DFT results

Compound & Space group & Case & Functional & Remark & Result & measured \\
\hline
LaAlGa2O6 & R-3 & - & MACE-MPA-0 (machine-learned potential) & - & C44 39.68 GPa; isotropic Poisson ratio (VRH) 0.316; isotropic aggregate VP 6.394 km/s; aggregate shear-wave velocity VS 3.319 km/s; Debye temperature from elastic constants 473.2 K & - \\
CoAl4Cu3 & P3m1 & - & PET-OMat-S (machine-learned potential) & - & C44 41.55 GPa; isotropic Poisson ratio (VRH) 0.330; isotropic aggregate VP 5.604 km/s; aggregate shear-wave velocity VS 2.821 km/s; Debye temperature from elastic constants 396.3 K & - \\
VCo3Se6 & R-3 & - & SevenNet-0 (machine-learned potential) & - & C44 38.62 GPa; isotropic Poisson ratio (VRH) 0.295; isotropic aggregate VP 4.040 km/s; aggregate shear-wave velocity VS 2.177 km/s; Debye temperature from elastic constants 277.2 K & - \\
K2NiCl5 & I4mm & - & MACE-MPA-0 (machine-learned potential) & - & C44 9.33 GPa; isotropic Poisson ratio (VRH) 0.295; isotropic aggregate VP 3.570 km/s; aggregate shear-wave velocity VS 1.926 km/s; Debye temperature from elastic constants 208.9 K & - \\
CoLa2MnO6 & R-3 & - & MACE-MPA-0 (machine-learned potential) & - & C44 38.68 GPa; isotropic Poisson ratio (VRH) 0.372; isotropic aggregate VP 5.824 km/s; aggregate shear-wave velocity VS 2.628 km/s; Debye temperature from elastic constants 382.5 K & - \\
MnCrAl6 & P4/mmm & - & MACE-MPA-0 (machine-learned potential) & - & C44 83.16 GPa; isotropic Poisson ratio (VRH) 0.222; isotropic aggregate VP 6.987 km/s; aggregate shear-wave velocity VS 4.178 km/s; Debye temperature from elastic constants 571.6 K & - \\
Ru2RhCo4Ni & P4/mmm & - & r²SCAN & doubtful & C44 142.2 GPa; μ_orb of the most magnetic element 0.095 μB; isotropic Poisson ratio (VRH) 0.321; isotropic aggregate VP 5.574 km/s; aggregate shear-wave velocity VS 2.861 km/s; Debye temperature from elastic constants 413.1 K & - \\
Sc2GeTe & I-42d & - & PET-OMat-S (machine-learned potential) & - & C44 4.91 GPa; isotropic Poisson ratio (VRH) 0.446 & - \\
TaHfW2 & Fm-3m & - & GGA-PBEsol & - & C44 78.04 GPa; isotropic Poisson ratio (VRH) 0.349; isotropic aggregate VP 4.310 km/s; aggregate shear-wave velocity VS 2.075 km/s; Debye temperature from elastic constants 269.5 K & - \\
B2 HfRu & - & - & GGA-PBEsol & - & C44 85.46 GPa; isotropic Poisson ratio (VRH) 0.291; isotropic aggregate VP 5.024 km/s; aggregate shear-wave velocity VS 2.726 km/s; Debye temperature from elastic constants 356.2 K & - \\
Fe6IrSi & R-3m & - & PET-OMat-S (machine-learned potential) & - & C44 61.79 GPa; isotropic Poisson ratio (VRH) 0.293; isotropic aggregate VP 5.099 km/s; aggregate shear-wave velocity VS 2.761 km/s; Debye temperature from elastic constants 402.3 K & - \\
CeNiSi & P6_3/mmc & - & r²SCAN & - & C44 42.93 GPa; isotropic Poisson ratio (VRH) 0.342; isotropic aggregate VP 4.902 km/s; aggregate shear-wave velocity VS 2.402 km/s; Debye temperature from elastic constants 303.2 K & - \\
Zr2PdAu3Al2 & P3m1 & - & MACE-MPA-0 (machine-learned potential) & - & C44 53.00 GPa; isotropic Poisson ratio (VRH) 0.318; isotropic aggregate VP 4.425 km/s; aggregate shear-wave velocity VS 2.286 km/s; Debye temperature from elastic constants 289.0 K & - \\
Mo3GaC2 & P6_3/mmc & - & PET-OMAD-S (machine-learned potential) & - & C44 131.3 GPa; isotropic Poisson ratio (VRH) 0.315; isotropic aggregate VP 6.154 km/s; aggregate shear-wave velocity VS 3.196 km/s; Debye temperature from elastic constants 464.5 K & - \\
Sc4GaN5 & I4/m & - & MACE-MPA-0 (machine-learned potential) & - & C44 149.1 GPa; isotropic Poisson ratio (VRH) 0.225; isotropic aggregate VP 8.818 km/s; aggregate shear-wave velocity VS 5.253 km/s; Debye temperature from elastic constants 775.6 K & - \\
OsIn3 & P4_2/mnm & - & PET-OMAD-S (machine-learned potential) & - & C44 70.87 GPa; isotropic Poisson ratio (VRH) 0.268; isotropic aggregate VP 4.298 km/s; aggregate shear-wave velocity VS 2.421 km/s; Debye temperature from elastic constants 285.1 K & - \\
NaFeBi2O6 & R3 & - & PET-OMat-S (machine-learned potential) & - & C44 49.14 GPa; isotropic Poisson ratio (VRH) 0.296; isotropic aggregate VP 4.773 km/s; aggregate shear-wave velocity VS 2.569 km/s; Debye temperature from elastic constants 353.8 K & - \\
CdV2O6 & P-31m & - & CHGNet 0.3.0 (machine-learned potential) & - & C44 22.06 GPa; isotropic Poisson ratio (VRH) 0.371; isotropic aggregate VP 5.393 km/s; aggregate shear-wave velocity VS 2.444 km/s; Debye temperature from elastic constants 360.3 K & - \\
IrCo3Ru & R3m & - & SevenNet-l3i5 (machine-learned potential) & - & C44 66.59 GPa; isotropic Poisson ratio (VRH) 0.328; isotropic aggregate VP 5.356 km/s; aggregate shear-wave velocity VS 2.712 km/s; Debye temperature from elastic constants 390.9 K & - \\
CuTlTe2 & P-4m2 & - & PBEsol+D3(BJ) & - & C44 23.67 GPa; isotropic Poisson ratio (VRH) 0.357; isotropic aggregate VP 3.172 km/s; aggregate shear-wave velocity VS 1.494 km/s; Debye temperature from elastic constants 162.3 K & - \\
bismuth antimonide (BiSb) & R3m & - & BEEF-vdW & - & C44 13.27 GPa; isotropic Poisson ratio (VRH) 0.267; isotropic aggregate VP 2.455 km/s; aggregate shear-wave velocity VS 1.385 km/s; Debye temperature from elastic constants 138.7 K & - \\
BaCuGe2 & R-3m & - & MACE-MPA-0 (machine-learned potential) & - & C44 28.37 GPa; isotropic Poisson ratio (VRH) 0.324; isotropic aggregate VP 3.537 km/s; aggregate shear-wave velocity VS 1.806 km/s; Debye temperature from elastic constants 210.0 K & - \\
PdAgZnTl & F-43m & - & GGA-PBEsol & - & C44 19.59 GPa; isotropic Poisson ratio (VRH) 0.467 & - \\
SrCaCd2O4 & I4/mmm & - & PET-OMat-S (machine-learned potential) & - & C44 5.69 GPa; isotropic Poisson ratio (VRH) 0.344 & - \\
Pd9Ni2Te & P4/mmm & - & MACE-MPA-0 (machine-learned potential) & - & C44 60.16 GPa; isotropic Poisson ratio (VRH) 0.365; isotropic aggregate VP 4.306 km/s; aggregate shear-wave velocity VS 1.986 km/s; Debye temperature from elastic constants 268.7 K & - \\
Ca2Ir3Sn & R-3m & - & MACE-MPA-0 (machine-learned potential) & - & C44 43.86 GPa; isotropic Poisson ratio (VRH) 0.340; isotropic aggregate VP 4.174 km/s; aggregate shear-wave velocity VS 2.055 km/s; Debye temperature from elastic constants 255.8 K & - \\
PbBi3Fe3TiO12 & R3 & - & MACE-MPA-0 (machine-learned potential) & - & C44 31.46 GPa; isotropic Poisson ratio (VRH) 0.306; isotropic aggregate VP 4.314 km/s; aggregate shear-wave velocity VS 2.280 km/s; Debye temperature from elastic constants 321.6 K & - \\
KNi2Se2 & I4/mmm & on the lattice of KNi2S2 & SevenNet-l3i5 (machine-learned potential) & - & C44 19.27 GPa; isotropic Poisson ratio (VRH) 0.388; isotropic aggregate VP 3.207 km/s; aggregate shear-wave velocity VS 1.372 km/s; Debye temperature from elastic constants 174.6 K & unstrained KNi2Se2 (ThCr2Si2-type tetragonal, I4/mmm): Debye temperature 211 K (powder, calorimetric, specific heat) \\
Sc2AsSb & R-3m & - & SevenNet-l3i5 (machine-learned potential) & - & C44 41.06 GPa; isotropic Poisson ratio (VRH) 0.315; isotropic aggregate VP 4.670 km/s; aggregate shear-wave velocity VS 2.425 km/s; Debye temperature from elastic constants 284.3 K & - \\
RuCo2CuAl4 & I4/mmm & - & PET-OMat-S (machine-learned potential) & - & C44 122.1 GPa; isotropic Poisson ratio (VRH) 0.273; isotropic aggregate VP 6.601 km/s; aggregate shear-wave velocity VS 3.689 km/s; Debye temperature from elastic constants 526.9 K & - \\
Ta2WSi2C5 & P3m1 & - & PET-OMat-S (machine-learned potential) & - & C44 39.85 GPa; isotropic Poisson ratio (VRH) 0.346; isotropic aggregate VP 5.798 km/s; aggregate shear-wave velocity VS 2.812 km/s; Debye temperature from elastic constants 405.4 K & - \\
BaCdPCl & R3m & on the lattice of BaSrPCl & PET-MAD-S 1.6 (machine-learned potential) & - & C44 1.34 GPa; isotropic Poisson ratio (VRH) 0.248 & - \\